LDA gives HfVN2 [P-6m2] a volume of 10 Å³ per atom. GGA-PBEsol predicts that SnAsF [F-43m] (at 6 GPa) has a volume of 18 Å³ per atom. PET-MAD-S 1.6 (machine-learned potential) gives Al₄NPSb₂ [R3m] (at 1 GPa) a volume of 22 Å³ per atom. PET-OMAD-S+D3(BJ) (machine-learned potential) predicts that Ga₅AlN₆ [Cm] (+3% biaxial strain in the (001) plane) has a volume of 11 Å³ per atom. GGA-PBEsol gives BaPbSn₂O₆ [Imm2] a volume of 14 Å³ per atom. GGA-PBEsol gives ZrCuPb₂ [P4/nmm] a volume of 21 Å³ per atom. Measurements on Th2BiN2 (I4/mmm) find a volume of 22.62 Å³/atom (diffraction). r²SCAN predicts that Th₂BiN₂ [I4/mmm] has a volume of 23 Å³ per atom. r²SCAN predicts that InGaTeSe [P2/m] has a volume of 26 Å³ per atom.